First-principles data

Compound & Space group & Method & V/N [Å³ per atom] & measured \\
\hline
C$_{10}$H$_{16}$N$_6$NiO$_6$ & P2$_1$/c, #14 & r²SCAN+rVV10 & 9.4 & - \\
O$_6$TeZn$_3$ & C2/c, #15 & r²SCAN & 11.3 & volume = 11.32 Å³/atom (293 K, diffraction) \\
BiRh$_4$Sb$_3$Sr$_2$ & P$\bar{4}$m2, #115 & r²SCAN & 22.6 & - \\
PbHg2TeO6 & R-3 & r²SCAN & 14.5 & - \\